Calculated properties

MoWN2 (P-6m2), +1.6% biaxial strain in the (10-10) plane by DFT-PBEsol -> lattice constant c 11.60 Å, D_calc 12.47 g/cm³, mean NN distance 2.160 Å, d_min(W–first shell) 2.143 Å, largest W–ligand distance in the first coordination shell 2.208 Å, out-of-plane strain ε_⊥ for the (10-10) orientation -1.026 %
Te2MoO9 (Cmmm, orthorhombic) by PET-MAD-S 1.6 (machine-learned potential) -> lowest optical phonon frequency at Γ (imaginary shown as negative) -393.1 cm-1
CaMn2Pb2 (I4/mmm, tetragonal) by DFT-PBE (remark: not the ground state) -> calculated bandgap energy 0.00 eV
PbSiGe2 (P-4m2, tetragonal) by PET-MAD-S 1.6 (machine-learned potential) -> C44 34.39 GPa
AuCuSnSb (P3m1) by DFT (r2SCAN) -> heat of formation -0.06 eV/atom
Cd3ZnCl8, two-dimensional crystal by DFT (LDA) -> harmonic mean of the directional hole effective masses 0.967 m_0
CoAl2Ni (Cm, monoclinic) by DFT-PBE (remark: doubtful: it includes the strain energy of another functional's geometry) -> heat of formation -0.51 eV/atom
VSnS4 (C2/m, monoclinic) by DFT (LDA) -> density of states N(E) averaged over approximately E_F ± 0.2 eV 0.527 states/eV per atom, spin polarization around the Fermi energy 17.12 %, largest on-site spin moment 0.321 μ_B
RuFe2Ni (P4/mmm, tetragonal), [001] axis strained uniaxially by +2% by DFT (r2SCAN) -> magnetic moment per atom 1.93 μ_B/atom
W2S3Se (P3m1, trigonal), at 1.5 GPa by PBE+D3(BJ) (remark: without LO-TO splitting) -> ω_max(Γ) 435 cm-1
β-Si3N4, (11-20) plane strained biaxially by +1.6% by r²SCAN+D4 -> calculated bandgap energy 4.69 eV [lab value: unstrained Si3N4 (amorphous): band gap = 5.0 eV (298 K)]
Mn3Ni3Ge2 (R-3m, rhombohedral) by SevenNet-l3i5 (machine-learned potential) -> incompressibility 156 GPa
B2AlN3 (R3, rhombohedral) by DFT-PBE -> D_calc 3.342 g/cm³, mean NN distance 1.625 Å, lattice parameter along the a axis 4.800 Å, lattice constant c 13.54 Å, ⟨d⟩ from the B site to its 4 NNs 1.639 Å
In2GaAlO6 (Cm, monoclinic), (001) plane strained biaxially by +2% by DFT-PBE -> mean atomic volume 12.6 Å3/atom
InAlSb2 (P3m1) by MS2 -> calculated min. direct gap 0.765 eV
MnB2 (P6/mmm, hexagonal), (11-20) plane strained biaxially by -3.6% by DFT-PBE (remark: not the ground state) -> mean atomic volume 7.1 Å3/atom [lab value: unstrained MnB2 (P6/mmm): volume = 7.93 Å³/atom (diffraction)]
WMoS4, two-dimensional crystal, +0.75% in-plane uniaxial strain perpendicular to the shortest lattice vector by revPBE+SOC -> E_vac − E_CBM 4.13 eV
W3MoSi8 (Cmmm, orthorhombic), (100) plane strained biaxially by +1% by DFT (r2SCAN) -> E_strain 4.772 meV/atom, ⟨σ_∥⟩ (tension positive) 5.663 GPa
MoVS4, two-dimensional crystal, -1% in-plane uniaxial strain perpendicular to the shortest lattice vector by vdW-DF -> density of states N(E) averaged over approximately E_F ± 0.2 eV 0.570 states/eV per atom, E_strain 0.916 meV/atom, 2D uniaxial stress σ (positive in tension) -0.977 N/m
Te (Pm-3m, cubic), (110) plane strained biaxially by +1.5% by MACE-MPA-0 (machine-learned potential) -> mean atomic volume 33.0 Å3/atom [lab value: unstrained Te (P3121): volume = 33.99 Å³/atom (diffraction)]
Ta2NbCrN4 (P3m1, trigonal), (11-20) plane strained biaxially by -0.75% by DFT-PBE -> out-of-plane strain ε_⊥ for the (11-20) orientation 0.816 %
TiZn2 (P63/mmc), -0.5% uniaxial strain along [11-20] by DFT-PBE -> mean atomic volume 15.1 Å3/atom [lab value: unstrained TiZn2 (P63/mmc): volume = 15.19 Å³/atom (diffraction)]
NiPtAu2 (P-6m2, hexagonal) by LDA (VWN) -> magnetic moment per atom 0.09 μ_B/atom
MgCu (P4mm, tetragonal) by vdW-DF2 -> mean atomic volume 16.6 Å3/atom